crystal, space group, case, functional, remark, result, experiment
SnZnTe₂, -, "2D sheet, -1.5% biaxial strain in its plane", LAK, -, hole effective mass (harmonic mean over directions) 0.206 m_0; strain-induced change in total energy 4.389 meV/atom; avg. in-plane σ2D (tension > 0) -1.098 N/m, -
InBN2, P-4m2, -, WC, -, CBM effective mass 0.16 m_0, -
mercury(II) sulfide, P3₁21, at 2 GPa, SevenNet-0 (machine-learned potential), -, average volume per atom 21.8 Å³ per atom, HgS (P3221) at ambient pressure: volume = 23.55 Å³/atom (diffraction)
Ga₄P₃As, I4̄2m, -, r²SCAN, -, ΔEf -0.50 eV atom⁻¹, -
MgCdSSe, Pmm2, on the lattice of MgZnSSe, PBE, -, calculated electronic band gap 1.95 eV, -
NiClBr, R3m, -, LDA, -, net magnetic moment μ 0.67 Bohr magnetons per atom, -
NaLaTi2O6, Fm-3m, -, revPBE, doubtful: it includes the strain energy of another functional's geometry, ΔEf -2.83 eV atom⁻¹, -
hexagonal close-packed metallic lithium, -, -, PBE, -, average volume per atom 20.1 Å³ per atom, "volume = 21.34 Å³/atom (78 K, diffraction)"
CdZn2O3, P3m1, -, SevenNet-0 (machine-learned potential), -, ΔEf -1.29 eV atom⁻¹, -
TaWS2Te2, Cm, +3% uniaxial strain along [010], r2SCAN+D3(BJ), -, average volume per atom 22.4 Å³ per atom, -
HAlO₂, Pmn2₁, -, SCAN, -, calculated electronic band gap 6.97 eV, -
PbAl₂ZrO₆, R32, -, PW91, doubtful: it includes the strain energy of another functional's geometry, ΔEf -2.61 eV atom⁻¹, -
WMo₃Te₈, Imm2, -, r²SCAN, doubtful: it includes the strain energy of another functional's geometry, ΔEf -0.25 eV atom⁻¹, -
In₃P₂Sb, P3m1, -, PET-OMat-S (machine-learned potential), -, average volume per atom 29.6 Å³ per atom, -
Ga₃AlP₂As₂, Cm, -0.75% uniaxial strain along [001], PET-OMat-S+D3(BJ) (machine-learned potential), -, strain-induced change in total energy 0.407 meV/atom; stress along the uniaxial loading direction (positive for tension) -0.833 GPa, -
gallium mononitride, P6₃/mmc, -, MACE-MPA-0 (machine-learned potential), doubtful: it includes the strain energy of another functional's geometry, ΔEf -0.14 eV atom⁻¹, "GaN (P63mc): formation enthalpy = -37.7 kcal/mol (standard heat of formation extracted from N2 equilibrium pressure curve, equilibrium N2 pressure)"
BaGaGeH, P3m1, -, PBE, doubtful, average nearest-neighbor distance 2.170 Å; min. Ga–1NN distance 1.750 Å; longest Ga–neighbour distance in the first coordination sphere 1.750 Å, -
ZB gallium monoarsenide, -, -, PET-OMAD-S+D3(BJ) (machine-learned potential), -, average volume per atom 22.0 Å³ per atom, volume = 22.59 Å³/atom (diffraction)
Pb₂HfZrO₆, I4/m, -, MACE-MPA-0 (machine-learned potential), -, ΔEf -2.65 eV atom⁻¹, -
CoNi₄Si₁₀, Immm, -, PET-OMat-S (machine-learned potential), -, ΔEf -0.39 eV atom⁻¹, -
beta-tin germanium, I4₁/amd, -, PBEsol, -, electronic density of states near the Fermi level (within about 0.2 eV) 0.389 states/eV per atom; Fermi velocity averaged over the Fermi surface 13.78 10⁵ m/s, -
Mn₃Pd, Pm3̄m, -, PBEsol, not the ground state, calculated electronic band gap 0.00 eV, -
Li₆F₅Br, P2/m, at 2 GPa, rev-vdW-DF2, doubtful, hole effective mass (harmonic mean over directions) 0.568 m_0, -
Ba₃Sn₂TiO₉, P4/mmm, -, HSE06, -, calculated direct band gap 3.264 eV, -
ZnIn₂SiO₆, I4/m, -, LDA, -, average volume per atom 10.0 Å³ per atom, -
AlB₂P₃, P6̄m2, -, revPBE+D3(BJ), -, electronic density of states near the Fermi level (within about 0.4 eV) 0.240 states/eV per atom, -
SnSiSe4, C2, +1% biaxial strain in the (001) plane, HSE06@PBE, -, calculated direct band gap 1.769 eV, -
CdMgHg₂STe₃, Amm2, -, PBE, -, average volume per atom 33.3 Å³ per atom, -
rock-salt CdS, Fm-3m, -, PET-OMat-S (machine-learned potential), -, Hill-averaged shear modulus GH 32.66 GPa; aggregate Young's modulus Y (VRH) 84.11 GPa; elastic stiffness constant C11 111.9 GPa; elastic stiffness constant C12 43.00 GPa; elastic stiffness constant C44 31.53 GPa; Poisson's ratio from the Hill-averaged bulk and shear moduli 0.287, "CdS (P63mc): Young's modulus = 45 GPa; CdS (hexagonal, P63mc): shear modulus = 15 GPa (293 K, polycrystal average from single-crystal data), Poisson's ratio = 0.38 (polycrystal, 293 K)"
tungsten(IV) sulfide, -, "2D sheet, +2% biaxial strain in its plane", GFN1-xTB (tight binding), without LO-TO splitting, maximum zone-center phonon frequency (no LO-TO splitting) 436 cm-1, -
GaAl₅P₃As₃, P3m1, "+2% biaxial strain in the (0001) plane, other dimensions held", PET-OMat-S (machine-learned potential), -, strain-induced change in total energy 9.607 meV/atom; mean in-plane stress σ∥ (positive = tensile) 3.327 GPa, -
TiMo₃N₄, C2/m, -, PET-OMAD-S (machine-learned potential), -, frequency of the lowest Γ-point optical mode (negative values denote imaginary frequencies) 172.4 cm-1, -